At the GGA-PBEsol level, Al<sub>4</sub>La in I4/mmm shows a mass per unit volume of 3.948 g/cm^3, an average nearest-neighbor distance of 2.734 angstrom, an a of 4.295 angstrom, a lattice parameter c of 11.26 angstrom and an average La-site bond length (16 nearest neighbors) of 3.416 angstrom. As measured, it has a density of 4.08 g/cm³ (tetragonal, X-ray density) and a = 4.48 Å (D1_3).

According to GGA-PBE, PtFeCo3Ni3 in P4mm has a net spin moment of 1.26 μB per atom.

At the PET-OMat-S (machine-learned potential) level, CuPt-ordered InGaSb2 in R3m (-1.5% biaxial strain in the (0001) plane) shows a mean atomic volume of 32.6 A^3/atom.

According to MACE-MPA-0 (machine-learned potential), TiLa<sub>3</sub>O<sub>6</sub> in Pm (remark: without LO-TO splitting) has a highest-frequency Γ mode without LO–TO splitting of 452 1/cm.

According to GGA-PBE, Co<sub>4</sub>Fe<sub>9</sub>Mn<sub>3</sub> in Pmmm (-1.5% uniaxial strain along [001]) has an a of 5.698 angstrom, a cell length b of 5.700 angstrom, a lattice parameter c of 5.594 angstrom, a mass per unit volume of 8.255 g/cm^3, an average nearest-neighbor distance of 2.450 angstrom and a d<sub>min</sub>(Co–first shell) of 2.452 angstrom.

According to GGA-PBE, Cu<sub>2</sub>SrO<sub>3</sub> in Cmmm (-1% biaxial strain in the (001) plane) has a longest Cu bond length in the first coordination shell of 1.971 angstrom.

According to GGA-PBEsol, 24R-ZnS (+1% uniaxial strain along [0001]) has an a of 3.779 angstrom, a lattice parameter c of 75.06 angstrom, a mass per unit volume of 4.184 g/cm^3, an average nearest-neighbor distance of 2.323 angstrom, a d<sub>min</sub>(S–first shell) of 2.322 angstrom and a longest S bond length in the first coordination shell of 2.334 angstrom. When unstrained ZnS (21R, R3m) is measured, a = 3.82, c = 65.52 Å. When unstrained ZnS (phase not stated) is measured, the density is 4100 kg/m³ (Ag-activated scintillator).

At the GGA-PBE level, Lu3ZrSe4 in Pm-3m shows a heat of formation of -1.38 eV/atom.

At the DFT-LDA level, PbBaN<sub>2</sub>C<sub>2</sub>S<sub>2</sub>Cl<sub>2</sub> in Pm shows an effective mass of electrons of 0.78 m_0.

At the GGA-PBEsol level, H<sub>2</sub>CdTiO<sub>4</sub> in Pm shows an average Ti-site bond length (6 nearest neighbors) of 1.999 angstrom.

According to DFT-LDA, an atomically thin sheet of GeSb<sub>2</sub>Se<sub>2</sub>Te<sub>2</sub> has a calculated minimum direct band gap of 0.602 eV.

According to PBE+U, Cr<sub>3</sub>TlRb<sub>2</sub>F<sub>12</sub> in R-3m has an a of 7.499 angstrom and a lattice parameter c of 19.09 angstrom.

At the optB88-vdW level, Sn<sub>2</sub>PF in Pmn2<sub>1</sub> shows a mean atomic volume of 25.5 A^3/atom.

According to GGA-PBE, cubic TiS<sub>2</sub> (+0.75% biaxial strain in the (001) plane) has a mass per unit volume of 3.119 g/cm^3, an average nearest-neighbor distance of 2.430 angstrom, a d<sub>min</sub>(Ti–first shell) of 2.430 angstrom, a longest Ti bond length in the first coordination shell of 2.438 angstrom and a lattice strain perpendicular to the (001) planes of -0.650 %. When unstrained TiS2 (hexagonal, P-3m1) is measured, the density is 3.22 g/cm³.

At the GGA-PBE level, CrPtSe2 in P-3m1 shows a mean atomic volume of 18.4 A^3/atom.

According to PBE+D3(BJ), InTe in P6<sub>3</sub>/mmc has a mean atomic volume of 35.4 A^3/atom. Experimentally, InTe (Fm-3m) has a volume of 29.22 Å³/atom (diffraction).

At the GGA-PBEsol level, ordered AlAs<sub>0.5</sub>P<sub>0.5</sub> in P-4m2 shows a heat of formation of -0.51 eV/atom.

At the rigid-ion Morse (force field) level, Cu<sub>2</sub>BaO<sub>2</sub> in I4<sub>1</sub>/amd (-4.5% biaxial strain in the (100) plane) shows an E<sub>strained</sub> − E<sub>unstrained</sub> of 35.90 meV atom⁻¹ and a half-trace of the in-plane stress tensor (compression negative) of -8.805 GPa.

According to GGA-PBE, ordered Mg<sub>0.5</sub>Cd<sub>0.5</sub>S in R-3m (-1.5% biaxial strain in the (0001) plane) (remark: without LO-TO splitting) has a highest-frequency Γ mode without LO–TO splitting of 280 1/cm.

According to DFT-LDA, HfZrC2 in P4/mmm (+1% uniaxial strain along [001]) has a mean atomic volume of 12.4 A^3/atom.

According to SevenNet-0 (machine-learned potential), ordered Ta<sub>0.25</sub>Nb<sub>0.75</sub>C in Pm-3m has a bulk modulus K of 303 GPa.

According to GGA-PBEsol, Li<sub>2</sub>SiO<sub>3</sub> in Cmc2<sub>1</sub> (-3.6% biaxial strain in the (001) plane) has an orientationally averaged effective hole mass (harmonic average) of 2.864 m_0, an E<sub>strained</sub> − E<sub>unstrained</sub> of 14.85 meV atom⁻¹ and a half-trace of the in-plane stress tensor (compression negative) of -6.682 GPa.

At the r²SCAN level, Cu<sub>2</sub>Mg<sub>3</sub>O<sub>4</sub>Cl<sub>2</sub> in I4/mmm (at 3 GPa) shows a volume strain ε<sub>V</sub> of -9.491 %.

According to GGA-PBEsol, B1 RbF has an ε<sub>s</sub> of 7.0. In the lab, it shows a static permittivity of 6.5 (NaCl structure, 300 K, 500 Hz to 20 MHz).